Formula & Symmetry & Case & experiment & Theory & Remark & Highest zone-center phonon [cm-1] \\
\hline
NbTa$_{2}$C$_{2}$Si & I4mm, no. 107 & - & - & MACE-MPA-0 (machine-learned potential) & without LO-TO splitting & 584 \\
Pb$_{5}$Se$_{3}$Te$_{2}$ & Immm, no. 71 & under 4 GPa pressure & - & DFT (PBEsol) & without LO-TO splitting & 150 \\
nitrogen dioxide & P$\bar{1}$, no. 2 & - & NO2 (Im-3): highest zone-centre phonon = 1724 cm⁻¹ (Raman) & optPBE-vdW & without LO-TO splitting & 1712 \\
TaHfB$_{4}$ & P6/mmm, no. 191 & - & - & DFT (PBEsol) & without LO-TO splitting & 807 \\
RhV & Cmmm, no. 65 & +1.6% strain along [001], no Poisson relaxation & - & HSE06 hybrid DFT & without LO-TO splitting & 362 \\
MnHgSe$_{2}$ & R3m, no. 160 & - & - & r2SCAN meta-GGA & not the ground state; without LO-TO splitting & 223 \\
dhcp Pd & P63/mmc & +0.8% uniaxial strain along [11-20] & - & DFT (PBEsol) & without LO-TO splitting & 230 \\
Au2BrI & P-421m & - & - & r2SCAN+D3(BJ) & without LO-TO splitting & 228 \\
TiAl3-type Pt$_{3}$Ta & - & - & - & MACE-MPA-0 (machine-learned potential) & without LO-TO splitting & 140 \\
In$_{2}$AlGa$_{2}$Sb$_{5}$ & R3m, no. 160 & - & - & DFT (PBEsol) & without LO-TO splitting & 311 \\
SnCu$_{2}$Cl$_{6}$ & R3, no. 146 & - & - & rVV10 & without LO-TO splitting & 271 \\
In2AlP2As & P3m1 & - & - & DFT (PBEsol) & without LO-TO splitting & 422 \\
V$_{5}$Ge & Cmmm, no. 65 & under 5 GPa pressure & - & MACE-MPA-0 (machine-learned potential) & without LO-TO splitting & 258 \\
BaY2O4 & Fd-3m & +1.5% biaxial strain in the (110) plane & - & DFT (PBEsol) & without LO-TO splitting & 546 \\
L10 titanium aluminide & - & strained +2.4% in shear between [001] and [110] & - & DFT-LDA & without LO-TO splitting & 325 \\
GaTi$_{6}$Sb & Pm$\bar{3}$, no. 200 & - & - & DFT (PBEsol) & without LO-TO splitting & 318 \\
NiRh$_{2}$LiC & P4/mmm, no. 123 & - & - & DFT-LDA & without LO-TO splitting & 676 \\
delta′-niobium nitride & - & +0.75% [1$\bar{1}$00] uniaxial strain & - & HISS & without LO-TO splitting & 720 \\
InCdYO$_{4}$ & R3m, no. 160 & - & - & MACE-MPA-0 (machine-learned potential) & without LO-TO splitting & 582 \\
In2O3 & Pbcn & +1.5% biaxial strain in the (010) plane & unstrained In2O3 (cubic bixbyite, Ia-3): highest zone-centre phonon = 628 cm⁻¹ (powder, 300 K, Raman scattering) & r2SCAN meta-GGA & without LO-TO splitting & 600 \\
HgCd$_{4}$Te$_{5}$ & R3m, no. 160 & under 8 GPa pressure & - & HSE06 hybrid DFT & without LO-TO splitting & 190 \\
chalcopyrite zinc silicon arsenide & I$\bar{4}$2d, no. 122 & under 1 GPa pressure & - & DFT (PBEsol) & without LO-TO splitting & 395 \\
Sn$_{2}$CuSrSi & I4mm, no. 107 & - & - & PET-OMat-S (machine-learned potential) & without LO-TO splitting & 310 \\
ZnCaSrS$_{3}$ & C2/c, no. 15 & - & - & MACE-MPA-0+D3(BJ) (machine-learned potential) & without LO-TO splitting & 303 \\